DFT results

At the vdW-DF2 level, KB3O5 [P21/c] shows a cell length a of 9.410 Å, a lattice constant b of 6.738 Å, a lattice constant c of 21.322 Å and a lattice angle β of 94.75 deg.

According to vdW-DF-cx, L12 Cu3Au [Pm-3m] has a V/N of 12.9 A^3/atom. Experimentally, it has a volume of 13.08 Å³/atom (diffraction).

According to HSE06+D3, ThCr2Si2-type Pd2BaAs2 has a heat of formation of -0.93 eV/atom.

According to PBE, scheelite-type zirconium orthogermanate has a heat of formation of -2.51 eV/atom.

At the DD-r²SCANH with spin-orbit coupling level, Cu2ZnSiS4 [Pmn21] (on the r2SCAN structure) shows a theoretical VBM–CBM gap of 2.87 eV. Experiment gives it a band gap of 2.94 eV (orthorhombic, wurtzite-derived).

According to r²SCAN+D4, chalcopyrite zinc tin diphosphide (remark: the highest polar mode's) has a TO phonon frequency at Γ of 361 1/cm.

At the HSE06 level, cotunnite-type lead dibromide (based on the r²SCAN-rVV10 crystal structure) shows a theoretical VBM–CBM gap of 4.06 eV. In the lab, PbBr2 (Pnma) shows a band gap of 4.1 eV (8 K, two-photon excitation spectroscopy).

According to BLYP, trigonal sodium sulphite (Na2SO3) [P-3] has a cell length a of 5.564 Å and a lattice constant c of 6.332 Å. Experimentally, Na2SO3 (P-3) has a = 5.441, c = 6.133 Å.

According to r²SCAN+rVV10, orthorhombic antimony(III) sulfide (remark: of the electrons alone, at long wavelengths) has a refr. index of 3.35 and a birefringence Δn of 0.892. Measurements on it find a refractive index of 3.308 (at 1550 nm, crystalline state, ellipsometry) and a size of the birefringence of 0.22 (stibnite, single crystal, at 656 nm, difference of two measured principal indices).

According to BEEF-vdW, FeB-type NiY has a cell length a of 7.105 Å, a lattice constant b of 4.199 Å and a lattice constant c of 5.486 Å. In experiments on it, a = 7.12 Å (single crystal, single-crystal rotation and Weissenberg X-ray photographs, on the paper's own axes).

According to HSE06+D3, D8₈ Mn5Si3 has a m_spin(Mn) of 3.54 μB. In experiments on Mn5Si3 (P63/mcm), the ordered moment is 2.3 μB (for Mn, the largest of the sites' moments).

According to MS2, mcconnellite (copper(I) chromite) has a heat of formation of -1.65 eV/atom. Experimentally, it has a formation enthalpy of -670.8 kJ/mol (delafossite 3R, powder, 298 K, third-law analysis of literature emf data with measured heat capacity).

At the DD-r²SCANH level, wurtzite aluminium nitride (based on the r2SCAN crystal structure) shows a theoretical VBM–CBM gap of 6.65 eV. Experimentally, it has a band gap of 6.2 eV (adamantine, 300 K).

According to rVV10, tetragonal Mn2BaP2 [I4/mmm] has a heat of formation of -0.77 eV/atom.

According to r²SCANh, hcp Co [P63/mmc] has a magnetic moment of 1.83 μ_B/atom. As measured, it has a saturation moment per atom of 1.7 μB (0 K).

According to HSEsol, geversite (platinum diantimonide) has a single-crystal elastic constant C33 of 278 GPa, a single-crystal elastic constant C44 of 64.0 GPa and a single-crystal elastic constant C66 of 64.0 GPa. Experimentally, it has a C44 of 59 GPa (pyrite, single crystal, 298 K, ultrasonic pulse-echo).

According to BLYP, 7M-calcium pyrotantalate has a theoretical lowest direct bandgap of 3.33 eV.

At the MS2 level, orthorhombic strontium tetraborate (SrB4O7) [Pmn21] shows a cell length a of 10.708 Å, a lattice constant b of 4.419 Å and a lattice constant c of 4.229 Å. As measured, SrB4O7 (Pmn21) has a = 10.706, b = 4.431, c = 4.237 Å (diffraction, on the paper's own axes).

At the SCAN level, Cr2O3 [R-3c] shows a heat of formation of -2.53 eV/atom. When it is measured, the formation enthalpy is -270 kcal/mol, or -2.342 eV/atom (298 K).

At the PBEsol+U level, perovskite potassium cobalt trifluoride [Pm-3m] (structure relaxed with r2SCAN+D3) (remark: on the structure from r²SCAN+D3, of the electrons alone, at long wavelengths) shows a refr. index of 1.60 and a birefringence Δn of 0.000. In the lab, it shows a refractive index of 1.468 (powder, at 589 nm, grain immersion).

At the r2SCAN level, spinel MnCr2S4 [Fd-3m] shows a heat of formation of -1.12 eV/atom.

At the SCAN level, olivine-type cadmium orthogermanate shows a V/N of 13.7 A^3/atom. Experiment gives it a volume of 13.54 Å³/atom (diffraction).

According to LAK, samarium orthoaluminate perovskite has a cell length a of 5.322 Å, a lattice constant b of 7.523 Å and a lattice constant c of 5.319 Å. In experiments on it, a = 5.29, b = 7.474, c = 5.291 Å (diffraction, on the paper's own axes).

At the LDA level, orthorhombic zinc monoantimonide shows a heat of formation of 0.01 eV/atom. When ZnSb (Pbca) is measured, the formation enthalpy is -4.552 kcal/mol (298 K).

At the rVV10 level, rock-salt sodium iodide shows a sound velocity, longitudinal of 2.91 km/s, a transverse sound velocity v_t of 1.62 km/s and a T_D of 165 K. In experiments on it, the longitudinal speed of sound is 2.72 km/s (298 K), the transverse speed of sound is 1.518 km/s (NaCl structure, polycrystal, derived from elastic constants and density, VRH average) and the Debye temperature is 156.1 K (NaCl structure, from elastic constants).

At the AM05 level, cubic nickel disulphide shows a cell length a of 5.520 Å. Experiment gives it a = 5.682 Å (pyrite, powder, X-ray diffraction).

According to PBE, CdCl2-type NiI2 [R-3m] has a V/N of 32.8 A^3/atom.

According to r²SCAN0, cubic uranium trisilicide (USi3) [Pm-3m] has a heat of formation of -0.47 eV/atom. When it is measured, the formation enthalpy is -31.6 kcal/mol, or -0.343 eV/atom (298 K).

According to HSE06, corrected for spin-orbit coupling, monoclinic Sn4Ni3 [C2/m] has a heat of formation of -0.25 eV/atom. When Sn4Ni3 (C2/m) is measured, the formation enthalpy is -168 kJ/mol, or -0.249 eV per atom.

According to r2SCAN, Heusler AlVMn2 [Fm-3m] has a cell length a of 6.058 Å. When it is measured, a = 5.897 Å (L2_1).

At the HSE06 level, rhombohedral antimony tritelluride [R-3m] shows a heat of formation of -0.12 eV/atom. Experimentally, Sb2Te3 (R-3m) has a formation enthalpy of -56.5 kJ/mol (rhombohedral, 298 K).

At the HSEsol level, spinel CdCr2S4 [Fd-3m] shows a cell length a of 10.176 Å. As measured, it has a = 10.21 Å (spinel).